Formula & Symmetry & Case & observed & Method & Calculated electronic band gap [eV] \\
\hline
F1 Nb3 O12 Sr5 & P6₃/m & - & - & HSE06 & 6.01 \\
I2 O6 Pb3 Se2 & C2/c & - & - & HSE06 & 3.67 \\
Cu1 Sc2 Se1 & Cmcm & - & - & HSE06 & 0.00 \\
Sc2 Ti1 & I4/mmm & no spin & - & r2SCAN & 0.00 \\
ScTi15O32 & P-4m2 & - & - & r2SCANh & 0.47 \\
Fe9 Ti2 Y1 & R3̄m & - & - & r2SCAN & 0.00 \\
YAg & Pm-3m & - & band gap 0 eV (B2 (CsCl type), a metal, no gap) & HSE06 & 0.00 \\
melilite-type strontium zinc silicate & - & - & - & G0W0 with spin-orbit coupling & 7.08 \\
Mg4 S5 Zn1 & I4̄ & - & - & G0W0 with spin-orbit coupling & 5.09 \\
Al1 B15 Cu16 Se32 & I4̄ & - & - & r2SCANh & 2.35 \\
As5 I1 Sr8 & I4̄ & - & - & HSE06 & 2.13 \\
cubic Laves phase CaIr₂ & - & - & band gap 0 eV (C15, a metal, no gap) & r2SCAN & 0.00 \\
Li6Nb2O7 & C2/c & - & - & HSE06 & 1.22 \\
SbSiTe3 & R-3 & - & band gap 0.6 eV (powder, optical absorption edge) & DD-RSH-CAM with spin-orbit coupling & 0.69 \\
Ag1 In1 Mg2 Te4 & I4̄2m & - & - & r2SCAN+rVV10 & 1.64 \\
Pt2Se3 & R-3m & - & - & HSE06 & 0.00 \\
Ca2NiGe2 & C2/m & - & - & HSE06 & 0.00 \\
Ag2 Mg1 Si1 Te4 & I4̄2m & - & - & G0W0 with spin-orbit coupling & 1.45 \\
Mg1 Te4 Zn3 & I4̄2m & - & Mg1 Te4 Zn3 (alloy, F-43m): band gap 2.4 eV (UV-vis-NIR transmittance) & HSE06 & 2.45 \\
Ag3ZnF6 & P21/c & - & - & r2SCAN & 0.41 \\
C1 Si1 V3 & Cmcm & - & - & r2SCAN+rVV10 & 0.00 \\
Cu1 In1 Mg2 S4 & I4̄2m & - & - & HSE06 & 2.44 \\
Cl24 Rh7 Se36 W1 & P1 & - & - & HSE06 & 1.57 \\
Hg1 Mg1 Se4 Zn2 & I4̄2m & - & - & r2SCANh & 2.01 \\